Simulation summary

Experimentally, unstrained ZnSe (zinc blende, F-43m) has a highest zone-centre phonon of 205 cm⁻¹ (powder, 300 K, Raman scattering). PBEsol predicts that ZnSe (Fm-3m) (+2% biaxial strain in the (001) plane) (remark: without LO-TO splitting) has an ω$_{max}$(Γ) of 119 cm^-1.
BEEF-vdW gives MgAl$_2$B$_6$ (R$\bar{3}$m, no. 166) a computed bandgap of 0.00 eV.